Q: What does MACE-MPA-0 (machine-learned potential) give for lonsdaleite (C)?
A: The C$_{44}$ is 341.1 GPa, the Voigt-Reuss-Hill Poisson ratio ν$_{VRH}$ is 0.115, the Vickers hardness H$_V$ from an empirical formula is 64.53 GPa, the polycrystalline longitudinal sound velocity is 16.88 km/s, the polycrystalline transverse sound velocity is 11.13 km/s and the Debye temperature (elastic) is 2021 K.
In the lab, C (diamond, Fd-3m) shows a Poisson's ratio of 0.07 (298 K), a Vickers hardness of 100 GPa (nominal value), a longitudinal speed of sound of 18000 m/s, a transverse speed of sound of 12.3 km/s (derived from measured elastic constants) and a Debye temperature of 2200 K (approximate).

Q: What does DFT-r2SCAN give for Zr$_5$Sn$_3$ (No. 193)?
A: The C$_{44}$ is 56.35 GPa, the Voigt-Reuss-Hill Poisson ratio ν$_{VRH}$ is 0.271, the polycrystalline longitudinal sound velocity is 5.075 km/s, the polycrystalline transverse sound velocity is 2.844 km/s and the Debye temperature (elastic) is 332.4 K.

Q: What does GFN1-xTB (tight binding) give for In6P5N (P31m)?
A: The C$_{44}$ is 19.76 GPa, the Voigt-Reuss-Hill Poisson ratio ν$_{VRH}$ is 0.334, the Vickers hardness H$_V$ from an empirical formula is 3.759 GPa, the polycrystalline longitudinal sound velocity is 4.580 km/s, the polycrystalline transverse sound velocity is 2.287 km/s and the Debye temperature (elastic) is 261.5 K.

Task: estimate the PBE+D3 result for In2TeSe (R3m) (remark: doubtful).
Answer: C$_{44}$ 8.21 GPa and Voigt-Reuss-Hill Poisson ratio ν$_{VRH}$ 0.287

Q: What does PET-OMAD-S (machine-learned potential) give for NaAgTe (No. 129)?
A: The C$_{44}$ is 10.55 GPa, the Voigt-Reuss-Hill Poisson ratio ν$_{VRH}$ is 0.324, the polycrystalline longitudinal sound velocity is 2.813 km/s, the polycrystalline transverse sound velocity is 1.435 km/s and the Debye temperature (elastic) is 163.9 K.

Task: estimate the MACE-MPA-0 (machine-learned potential) result for Li4CaHgSn2 (R-3m).
Answer: C$_{44}$ 12.71 GPa, Voigt-Reuss-Hill Poisson ratio ν$_{VRH}$ 0.229, polycrystalline longitudinal sound velocity 3.228 km/s, polycrystalline transverse sound velocity 1.915 km/s and Debye temperature (elastic) 228.9 K

Task: estimate the PET-OMat-S (machine-learned potential) result for MgZn5Se3Te3 (P3m1).
Answer: C$_{44}$ 16.04 GPa, Voigt-Reuss-Hill Poisson ratio ν$_{VRH}$ 0.305, polycrystalline longitudinal sound velocity 3.818 km/s, polycrystalline transverse sound velocity 2.023 km/s and Debye temperature (elastic) 223.8 K

Q: What does MACE-MPA-0 (machine-learned potential) give for ZnIn2GeO6 (P-6m2)?
A: The C$_{44}$ is 56.50 GPa.

Task: estimate the PET-OMat-S (machine-learned potential) result for HfSiC$_2$ (No. 186).
Answer: C$_{44}$ 27.40 GPa, Voigt-Reuss-Hill Poisson ratio ν$_{VRH}$ 0.342, polycrystalline longitudinal sound velocity 5.731 km/s, polycrystalline transverse sound velocity 2.811 km/s and Debye temperature (elastic) 396.1 K

Q: What does DFT-PBE give for rock-salt CuO?
A: The C$_{44}$ is 49.09 GPa.

Task: estimate the SevenNet-0 (machine-learned potential) result for Nb4BCP2 (P-3m1).
Answer: C$_{44}$ 90.77 GPa

Q: What does GFN1-xTB (tight binding) give for W$_3$ZrSe$_8$ (No. 187)?
A: The C$_{44}$ is 9.98 GPa and the Voigt-Reuss-Hill Poisson ratio ν$_{VRH}$ is 0.275.

Task: estimate the rigid-ion Morse (force field) result for rutile SnO2 (P42/mnm) (at 5 GPa).
Answer: C$_{44}$ 130.6 GPa
In experiments on SnO2 (P42/mnm) at ambient pressure, the C44 is 103.1 GPa (single crystal, 300 K).

Task: estimate the PET-OMat-S (machine-learned potential) result for ScAl5N6 (P3m1).
Answer: C$_{44}$ 75.10 GPa, Voigt-Reuss-Hill Poisson ratio ν$_{VRH}$ 0.279, polycrystalline longitudinal sound velocity 9.651 km/s, polycrystalline transverse sound velocity 5.347 km/s and Debye temperature (elastic) 791.1 K

Q: What does DFT-PBE give for Ge$_3$S$_2$Se (No. 164)?
A: The C$_{44}$ is 61.63 GPa, the Voigt-Reuss-Hill Poisson ratio ν$_{VRH}$ is 0.197, the polycrystalline longitudinal sound velocity is 5.096 km/s, the polycrystalline transverse sound velocity is 3.132 km/s and the Debye temperature (elastic) is 372.1 K.

Task: estimate the DFT-r2SCAN result for LuGa3 (Pm-3m).
Answer: C$_{44}$ 43.27 GPa, Voigt-Reuss-Hill Poisson ratio ν$_{VRH}$ 0.258, polycrystalline longitudinal sound velocity 3.931 km/s, polycrystalline transverse sound velocity 2.245 km/s and Debye temperature (elastic) 283.1 K
Experiment gives it a Debye temperature of 232 K (cubic AuCu3-type, single crystal, calorimetric, specific heat).